{"formula": "CuPt-ordered In₀.₅Al₀.₅P", "sg": "R3m", "xc": "r²SCAN", "volume [Å³/atom]": 23.0}
{"formula": "GaAs", "sg": "P42/mnm", "case": "+3.6% biaxial strain in the (001) plane", "xc": "SCAN+rVV10", "theoretical smallest direct gap [eV]": 0.225, "lab value": "unstrained GaAs (zincblende, F-43m): band gap = 1.5 eV"}
{"formula": "C₃Ge₂", "sg": "I4̄m2", "xc": "GFN1-xTB (tight binding)", "volume [Å³/atom]": 10.8}
{"formula": "ordered Sn₀.₅Ge₀.₂₅Si₀.₂₅", "sg": "C2", "case": "uniaxially strained by +1.2% along [100]", "xc": "HSEsol", "theoretical band gap [eV]": 0.30}
{"formula": "V-Ru-Cu compound VRuCu₂", "sg": "P4/mmm", "xc": "SOGGA", "remark": "without LO-TO splitting", "highest zone-center phonon frequency [cm-1]": 273}
{"formula": "Ag₂MgSe₄Si", "sg": "I4̄", "case": "fixed MgAg₂SiS₄ cell", "xc": "HSE06", "theoretical band gap [eV]": 2.67}
{"formula": "Rh-Sn-Pb compound Rh₂Sn₃Pb", "sg": "Fmm2", "xc": "HSE06", "density of states within about 0.2 eV of the Fermi level [states/eV per atom]": 0.317}
{"formula": "NbAgCo3Ni", "sg": "R3m", "case": "+1.5% biaxial strain in the (0001) plane", "xc": "PBEsol", "remark": "without LO-TO splitting", "highest zone-center phonon frequency [cm-1]": 382}
{"formula": "ZnGeN₂ (zinc germanium dinitride)", "sg": "I4̄2d", "case": "-1% (001) biaxial strain", "xc": "PET-OMat-S+D3(BJ) (machine-learned potential)", "volume [Å³/atom]": 11.3, "lab value": "unstrained ZnGeN2 (Pna21): volume = 11.40 Å³/atom (diffraction)"}
{"formula": "Ta-Pd compound TaPd₂", "sg": "Immm", "case": "uniaxially strained by -0.75% along [001]", "xc": "HSE06", "lowest optical phonon at the zone centre (negative if imaginary) [cm⁻¹]": 122.1}
{"formula": "ordered Na₀.₅Li₀.₅GaSe₂", "sg": "I4̄", "xc": "PBEsol", "formation energy [eV/atom]": -0.84}
{"formula": "Ti3ReNi2", "sg": "P4/mmm", "case": "+1.5% uniaxial strain along [100]", "xc": "PBEsol", "remark": "without LO-TO splitting", "highest zone-center phonon frequency [cm-1]": 309}
{"formula": "mercury thallium lead bromide HgTl₂PbBr₄", "sg": "C2/m", "case": "-2.25% (010) biaxial strain", "xc": "SCAN0", "theoretical smallest direct gap [eV]": 3.756}
{"formula": "AlTaO4", "sg": "F-43m", "xc": "LDA", "formation energy [eV/atom]": -3.09}
{"formula": "TiNiCuSi2", "sg": "I-4m2", "xc": "HSE06", "elastic constant C33 [GPa]": 293.6, "elastic constant C44 [GPa]": 80.71, "Poisson's ratio (Hill average)": 0.319, "longitudinal speed of sound in a polycrystal [km/s]": 6.709, "transverse speed of sound in a polycrystal [km/s]": 3.462, "elastic Debye temperature [K]": 490.8}
{"formula": "CdCN2", "sg": "R-3m", "xc": "PBEsol", "remark": "doubtful: it relaxed to a cell whose proportions differ from the given one's by over 8%", "theoretical band gap [eV]": 2.27}
{"formula": "Ta-Cu compound Ta₄Cu", "sg": "Fmmm", "xc": "HSE06", "formation energy [eV/atom]": 0.08}
{"formula": "ordered Cs₁.₅Rb₀.₅N₃Cl", "sg": "P4", "xc": "r²SCAN", "volume [Å³/atom]": 25.4}
{"formula": "B₂GeMgN₄", "sg": "I4̄2m", "case": "uniaxially strained by +2.4% along [100]", "xc": "PBEsol", "lowest optical phonon at the zone centre (negative if imaginary) [cm⁻¹]": 309.9, "mean electronic relative permittivity": 5.421, "long-wavelength refractive index (mean over directions)": 2.328}
{"formula": "ordered Mo₀.₇₅W₀.₂₅S₃", "sg": "P4", "xc": "LDA", "mean electron effective mass [m_e]": 0.37}
{"formula": "ordered In₀.₅Al₀.₅P₀.₂₅As₀.₇₅", "sg": "P3m1", "case": "-1.2% (101̄0) biaxial strain", "xc": "HSE06", "lattice constant c [Å]": 13.39, "density [g/cm³]": 4.564, "mean distance to the nearest neighbour [Å]": 2.457, "shortest distance from Al to its first shell of neighbours [Å]": 2.356, "longest distance from Al to its first shell of neighbours [Å]": 2.500, "strain normal to the (10-10) plane [%]": 0.836}
{"formula": "Sc-Zr-Rh compound ScZrRh₂", "sg": "P4/mmm", "xc": "r²SCAN", "volume [Å³/atom]": 17.2}
{"formula": "InSSb", "sg": "P2₁/m", "xc": "PET-OMat-S (machine-learned potential)", "bulk modulus [GPa]": 16}
{"formula": "CaWO4", "sg": "I41/a", "case": "-1% uniaxial strain along [001]", "xc": "optB88-vdW", "volume [Å³/atom]": 13.2, "lab value": "unstrained CaWO4 (I41/a): volume = 13.03 Å³/atom (diffraction)"}
{"formula": "Sr-Ir-Rh compound SrIrRh", "sg": "Imma", "xc": "HSE06", "theoretical band gap [eV]": 0.00}
{"formula": "CHf₃N₃Zr", "sg": "Pm3̄m", "case": "-0.8% (110) biaxial strain", "xc": "HSE06", "theoretical band gap [eV]": 0.00}
{"formula": "ordered In₀.₂Ga₀.₈N", "sg": "Imm2", "xc": "PET-OMAD-S (machine-learned potential)", "formation energy [eV/atom]": -0.46}
{"formula": "ordered PbS₀.₅Se₀.₂₅Te₀.₂₅", "sg": "P4mm", "case": "uniaxially strained by +3% along [100]", "xc": "r2SCAN+SOC", "volume [Å³/atom]": 30.2}
{"formula": "barium strontium cadmium arsenide BaSrCdAs₂", "sg": "Cmc2₁", "case": "-2% (001) biaxial strain", "xc": "r²SCAN", "lowest optical phonon at the zone centre (negative if imaginary) [cm⁻¹]": 62.10}
{"formula": "silver scandium selenide AgScSe₂", "sg": "I4̄2d", "xc": "HISS", "theoretical band gap [eV]": 2.97}
{"formula": "Cd₄SSe₅Zn₂", "sg": "P3m1", "xc": "PBEsol", "formation energy [eV/atom]": -0.60}
{"formula": "Bi₂GeSe₄", "sg": "R3̄m", "case": "under 1.5 GPa", "xc": "r2SCAN+rVV10", "remark": "without LO-TO splitting", "highest zone-center phonon frequency [cm-1]": 193}